First-principles data

| Formula | Symmetry | Case | measured | Theory | V/N [Å³/atom] |
|---|---|---|---|---|---|
| monoclinic AgW$_7$ | C2/m | - | - | HSE06 | 16.0 |
| full-Heusler AlFeCo$_2$ | - | uniaxially strained by -2.4% along [001] | - | PBEsol | 11.1 |
| triclinic HgAgNaSiSeTe$_3$ | P1 | - | - | PET-OMat-S (machine-learned potential) | 32.8 |
| rhombohedral Lu$_2$C$_3$N$_6$ | R32 | - | volume = 15.16 Å³/atom (293 K, diffraction) | r2SCAN+SOC | 15.1 |
| monoclinic Pb$_4$S$_3$Te | C2/m | - | - | PBEsol | 27.5 |
| cubic Cu$_3$AsSe$_4$ | P$\bar{4}$3m | under an applied pressure of 1 GPa | - | vdW-DF3-opt2 | 21.3 |
| InAl5Sb6 | P3m1 | - | - | r2SCAN | 30.4 |
| tetragonal ZrKCs$_2$OF$_5$ | I4mm | - | - | r2SCAN+rVV10 | 19.6 |
| tetragonal GaHf$_2$ | I4/mcm | - | volume = 19.74 Å³/atom (diffraction) | PBEsol | 19.1 |
| tetragonal W$_2$YNaO$_8$ | I$\bar{4}$ | - | - | MS-B86bl | 13.2 |
| monoclinic InSnRbBr$_4$Cl$_2$ | C2 | (001)-plane biaxial strain: -2.4% | - | PET-OMat-S (machine-learned potential) | 38.4 |
| tetragonal Zn$_2$YGe | P4/mmm | (001)-plane biaxial strain: +1.6% | - | LDA | 17.7 |